DFT results

1. Rb2PbO3 (Cmc21): r2SCANh (remark: without LO-TO splitting) top zone-centre optical mode 612 1/cm
2. Ag2ZnGeS4 (Pc): DFT (r2SCAN) (remark: without LO-TO splitting) top zone-centre optical mode 384 1/cm
3. wurtzite ZnO: B3LYP (remark: without LO-TO splitting) top zone-centre optical mode 537 1/cm; vs experimental value: highest zone-centre phonon 552 cm⁻¹ (the silent B1 mode, at 10 K, by inelastic neutron scattering, on a single crystal)
4. ordered Mg0.25Zn0.75Te (I-42m): r2SCANh (remark: without LO-TO splitting) top zone-centre optical mode 262 1/cm
5. CuMoO4-III: DFT (r2SCAN) (remark: without LO-TO splitting) top zone-centre optical mode 874 1/cm
6. Sr2PbO4-type Cd2SnO4: DFT (r2SCAN) (remark: without LO-TO splitting) top zone-centre optical mode 611 1/cm
7. CsTiVF6 (Imma): r2SCAN+U (remark: without LO-TO splitting) top zone-centre optical mode 550 1/cm
8. CaFe3Ti4O12 (Im-3): r2SCAN+U (remark: without LO-TO splitting) top zone-centre optical mode 748 1/cm
9. BiMg2VO6 (Pnma): DFT (r2SCAN) (remark: without LO-TO splitting) top zone-centre optical mode 977 1/cm
10. NiTa2O6 (P42/mnm): r2SCAN+U (remark: without LO-TO splitting) top zone-centre optical mode 886 1/cm
11. Ba4Zr3O10 (I4/mmm): DFT (r2SCAN) (remark: without LO-TO splitting) top zone-centre optical mode 696 1/cm
12. LuBiO3 (R3c): r2SCANh (remark: without LO-TO splitting) top zone-centre optical mode 648 1/cm
13. Ba2Zr7O16 (R-3): DFT (r2SCAN) (remark: without LO-TO splitting) top zone-centre optical mode 758 1/cm
14. HgZn2Se3 (Cc): r2SCANh (remark: without LO-TO splitting) top zone-centre optical mode 221 1/cm
15. defect chalcopyrite MnGa2Se4: DFT (r2SCAN) (remark: without LO-TO splitting) top zone-centre optical mode 247 1/cm; vs experimental value: highest zone-centre phonon 255.3 cm⁻¹ (single crystal, 295 K, polarised Raman)
16. ScInS3 (I41/amd): DFT (r2SCAN) (remark: without LO-TO splitting) top zone-centre optical mode 377 1/cm
17. BiCdO2Br (I4mm): r2SCAN+D4 (remark: without LO-TO splitting) top zone-centre optical mode 484 1/cm
18. Ba2ZnTeO6 (Fm-3m): r2SCANh (remark: without LO-TO splitting) top zone-centre optical mode 723 1/cm
19. Ba2SiO4 (I4/mmm): r2SCAN0 (remark: without LO-TO splitting) top zone-centre optical mode 725 1/cm; vs experimental value: Ba2SiO4 (Pnma): highest zone-centre phonon 910 cm⁻¹ (powder, Raman)
20. Ba3Ga4O9 (P-1): r2SCAN0 (remark: without LO-TO splitting) top zone-centre optical mode 789 1/cm
21. Sr3Si9B36C (R3m): DFT (r2SCAN) (remark: without LO-TO splitting) top zone-centre optical mode 1025 1/cm
22. β-Si3N4: DFT (r2SCAN) (remark: without LO-TO splitting) top zone-centre optical mode 1069 1/cm; vs experimental value: highest zone-centre phonon 1045 cm⁻¹ (beta, ceramic, 300 K, micro-Raman)
23. ordered Mg0.2Zn0.8Te (I-4): HSEsol (remark: without LO-TO splitting) top zone-centre optical mode 259 1/cm
24. Ca3MoO6 (R-3): r2SCANh (remark: without LO-TO splitting) top zone-centre optical mode 796 1/cm
25. AgIn2AsS2 (I-4m2): HSEsol (remark: without LO-TO splitting) top zone-centre optical mode 308 1/cm
26. kesterite Cu2ZnSiTe4: r2SCAN+rVV10 (remark: without LO-TO splitting) top zone-centre optical mode 338 1/cm
27. Zr11VO24 (P1): DFT (r2SCAN) (remark: without LO-TO splitting) top zone-centre optical mode 776 1/cm
28. 1T-HfS2 (P-3m1): HSE06+D3 (remark: without LO-TO splitting) top zone-centre optical mode 347 1/cm; vs experimental value: highest zone-centre phonon 337.4 cm⁻¹ (1T, single crystal, 300 K, Raman scattering)
29. HgCd2Te3 (Cc): DFT (r2SCAN) (remark: without LO-TO splitting) top zone-centre optical mode 150 1/cm
30. brownmillerite Sr2Fe2O5 (Ima2): r2SCAN+U+rVV10 (remark: without LO-TO splitting) top zone-centre optical mode 699 1/cm; vs experimental value: highest zone-centre phonon 660 cm⁻¹ (Raman)
31. Na2Sb4O11 (R-3c): hybrid DFT (HSE06) (remark: without LO-TO splitting) top zone-centre optical mode 849 1/cm
32. alpha-BiB3O6 (C2): DFT (r2SCAN) (remark: without LO-TO splitting) top zone-centre optical mode 1476 1/cm; vs experimental value: highest zone-centre phonon 1484 cm⁻¹ (single crystal, 300 K, polarized infrared reflectivity)